Calculated properties

## cubic Sc₄C₃ in I4̄3d, -0.8% biaxial strain in the (110) plane
SevenNet-l3i5 (machine-learned potential) results
volume: 13 Å³ per atom

## cubic Hf₃AuN in Pm3̄m, -2% biaxial strain in the (110) plane
OFR2 results
volume: 16 Å³ per atom

## trigonal Pb₂CdBeSe₄ in P3m1
r2SCAN meta-GGA results
volume: 30 Å³ per atom

## tetragonal Cs₃O₄F in I4/mmm, at 2 GPa
PET-OMAD-S (machine-learned potential) results
volume: 22 Å³ per atom

## monoclinic SrMg₄O₅ in C2/m, +3% biaxial strain in the (001) plane
GGA-PBEsol results
volume: 11 Å³ per atom

## tetragonal NpAsTe in P4/nmm, +2% uniaxial strain along [001]
r2SCAN meta-GGA results
volume: 26 Å³ per atom

## monoclinic WTi₃S₇Te in Pm
r²SCAN+rVV10 results
volume: 20 Å³ per atom

## hexagonal TaWN₂ in P6̄m2
GGA-PBEsol results
volume: 10 Å³ per atom

## trigonal MoCoGaC in P3̄m1
PET-OMat-S (machine-learned potential) results
volume: 12 Å³ per atom

## triclinic La₂AgAuO₄ in P1̄, +1% uniaxial strain along [010]
r2SCAN meta-GGA results
volume: 18 Å³ per atom

## hcp Zn in P63/mmc
MACE-MPA-0 (machine-learned potential) results
volume: 15 Å³ per atom
expt.: volume = 15.21 Å³/atom (diffraction)

## tetragonal PtZnC₄N₄ in P4₂/mcm, at 3 GPa
GGA-PBEsol results
volume: 17 Å³ per atom

## rhombohedral YCo₂NiGa₄ in R3̄m
MACE-MPA-0 (machine-learned potential) results
volume: 15 Å³ per atom

## tetragonal Pd₄Al in I4/m
r2SCAN meta-GGA results
volume: 15 Å³ per atom

## cubic NaAg₂AlF₆ in Fm3̄m
GGA-PBEsol results
volume: 12 Å³ per atom

## V3Pb in Cmcm
r2SCAN meta-GGA results
volume: 16 Å³ per atom
expt.: V3Pb (Pm-3n): volume = 15.04 Å³/atom (diffraction)